{"compound": "La2MgZnN", "space_group": "P4/mmm", "system": "under 1.5 GPa", "method": "DFT (PBEsol)", "lowest optical phonon at the zone centre (negative if imaginary) [cm⁻¹]": 50.10}
{"compound": "TiO", "space_group": "P-6m2", "method": "r2SCAN+rVV10", "density of states within about 0.2 eV of the Fermi level [states/eV per atom]": 0.029}
{"compound": "LaCuMnGe2", "space_group": "I-4m2", "method": "HSE06 hybrid DFT", "remark": "doubtful", "volume [Å³/atom]": 19.4}
{"compound": "Cd2La2Sb2N", "space_group": "I4/mmm", "method": "HSE06 hybrid DFT", "density of states within about 0.2 eV of the Fermi level [states/eV per atom]": 0.331, "shear modulus (Hill average) [GPa]": 31.30, "Young's modulus (Hill average) [GPa]": 79.64, "elastic constant C11 [GPa]": 92.19, "elastic constant C12 [GPa]": 49.77, "elastic constant C13 [GPa]": 29.78}
{"compound": "La2RhSe", "space_group": "P4/mmm", "method": "mBEEF", "density of states within about 0.2 eV of the Fermi level [states/eV per atom]": 0.720, "mean Fermi velocity [10⁵ m/s]": 4.280}
{"compound": "Cu3Zn2Al", "space_group": "Cmmm", "method": "DFT-LDA", "remark": "doubtful: it includes the strain energy of another functional's geometry", "formation energy [eV/atom]": -0.15}
{"compound": "Au2HPS4", "space_group": "P1", "method": "DFT (PBEsol)", "formation energy [eV/atom]": -0.11}
{"compound": "BaYSb", "space_group": "P4/nmm", "system": "lattice fixed to that of BaCaSb", "method": "HSE12s+SOC", "density of states within about 0.2 eV of the Fermi level [states/eV per atom]": 1.185}
{"compound": "delta-WN", "space_group": "P-6m2", "system": "+1% biaxial strain in the (10-10) plane", "method": "DFT-LDA", "volume [Å³/atom]": 10.0, "experiment": "unstrained WN (P-6m2): volume = 10.23 Å³/atom (diffraction)"}
{"compound": "HfSn2O6", "space_group": "P-31m", "system": "+2.4% uniaxial strain along [0001]", "method": "r2SCAN meta-GGA", "calculated smallest direct gap [eV]": 3.768}
{"compound": "MgHgTe2", "space_group": "Pmn21", "method": "HSE06 hybrid DFT", "lowest optical phonon at the zone centre (negative if imaginary) [cm⁻¹]": 11.67}
{"compound": "SrGeP2", "space_group": "I-42d", "method": "GW (G₀W₀@r2SCAN)", "calculated band gap [eV]": 1.50}
{"compound": "Sn2GeS5Se", "space_group": "P3m1", "method": "TASK", "electron effective mass [m_e]": 0.55}
{"compound": "LaFe2SbAs", "space_group": "Cmcm", "method": "PBEsol+DMFT", "largest lasting moment of a d shell in the paramagnet [μB]": 0.991, "largest instantaneous moment of a d shell [μB]": 1.979, "mass enhancement of the quasiparticles": 2.052}
{"compound": "Zr3ON", "space_group": "R32", "method": "LAK", "calculated band gap [eV]": 0.00}
{"compound": "ordered WSi0.75Ge1.25", "space_group": "Imm2", "system": "under 15 GPa", "method": "BEEF-vdW", "density of states within about 0.4 eV of the Fermi level [states/eV per atom]": 0.198}